Crystal & Symmetry & Case & Method & Remark & Calculated band gap [eV] & observed \\
\hline
BaSi2 & Pnma & - & HSE06@PBE & - & 1.16 & band gap 1.24 eV (diffuse reflectance) \\
HfSiO$_{4}$ & No. 216 & pressurized to 1.5 GPa & PBE & - & 4.83 & HfSiO4 (amorphous) at ambient pressure: band gap 6.0 eV \\
Fe6Co6PtNi & P4mm & at 8 GPa & PBE & - & 0.00 & - \\
LiCl & No. 216 & - & PBE0 & - & 8.20 & LiCl (phase not stated): band gap 9.4 eV (minimum gap) \\
SnSiO$_{4}$ & No. 22 & -2% (001) biaxial strain & HSE06@PBE & - & 4.16 & - \\
CsI & Fm-3m & -1.5% biaxial strain in the (001) plane & GW (G0W0 from PBE) & - & 5.97 & CsI (B2 (CsCl type), Pm-3m): band gap 6.4 eV (at zero pressure) \\
InGa$_{5}$Sb$_{6}$ & No. 8 & - & PBEsol & - & 0.00 & - \\
CuI & - & sheet & LDA & - & 2.59 & - \\
ZrTiVSi$_{3}$ & No. 38 & - & MS2 & - & 0.00 & - \\
GdB$_{6}$ & No. 221 & pressurized to 2.5 GPa & PBEsol & - & 0.00 & - \\
HfNbN$_{2}$ & No. 123 & +2% [100] uniaxial strain & PBE & - & 0.00 & - \\
Ge & No. 221 & pressurized to 10 GPa & LAK & - & 0.00 & - \\
CuZnH2 & P4/mmm & - & PBEsol & - & 0.00 & - \\
zinc-blende GaP & F-43m & - & TASK & - & 2.39 & band gap 2.26 eV (cubic, 300 K) \\
Al6As5Sb & P3m1 & +1% biaxial strain in the (0001) plane, other dimensions held & HSE06@PBE & - & 1.25 & - \\
Mg$_{2}$STe & No. 123 & - & HSE06@PBE & - & 1.74 & - \\
W$_{2}$Mo$_{2}$S$_{7}$Se & No. 156 & -1% (0001) biaxial strain & PBE+D3(BJ) & - & 0.70 & - \\
InNaO & No. 123 & - & WC & - & 0.00 & - \\
chalcopyrite CuGaSe$_{2}$ & - & +1% axial strain along [110] at fixed cross-section & revPBE+D3(BJ) & doubtful: the gap is so narrow that the bands may be crossed or inverted & 0.13 & unstrained CuGaSe2 (chalcopyrite, I-42d): band gap 1.73 eV (low temperature) \\
sinoite (Si$_{2}$N$_{2}$O) & - & pressurized to 5 GPa & GLLB-SC & - & 8.47 & - \\
InS & P63/mmc & on the lattice of InSe & PBE+D3(BJ) & - & 0.45 & unstrained InS (β, orthorhombic, Pnnm): band gap 2.07 eV (indirect) \\
CoNiO$_{2}$ & No. 166 & -2.4% (0001) biaxial strain & PBE & - & 0.00 & - \\
YInSi$_{2}$O$_{7}$ & No. 5 & -1% [001] uniaxial strain & HSE06@PBE & - & 5.23 & - \\
NaH & No. 225 & -2.25% (001) biaxial strain & WC & - & 3.69 & - \\
Si8C7Ge & Pm & +1.5% uniaxial strain along [010] & PBEsol & - & 0.00 & - \\
ZrTi$_{3}$O$_{8}$ & No. 8 & - & HSE06 & - & 4.37 & - \\
MnBi & No. 194 & - & AM05 & - & 0.00 & band gap 0 eV (low-temperature phase, NiAs type, metallic, no gap) \\
La$_{2}$RuCoO$_{6}$ & No. 225 & - & PBE & - & 0.00 & - \\
3C-SiC & No. 216 & +1.5% [110] uniaxial strain & HSE06 & - & 2.20 & unstrained SiC (β (cubic, diamond-type), F-43m): band gap 2.2 eV \\
W$_{2}$Mo$_{2}$Se$_{7}$Te & No. 156 & -4.5% (0001) biaxial strain & GLLB-SC & - & 0.50 & - \\
Zn$_{2}$TiSnO$_{6}$ & No. 146 & - & LDA & - & 2.51 & - \\
ZrTiSn2Se8 & P2/m & - & optB88-vdW & - & 0.00 & - \\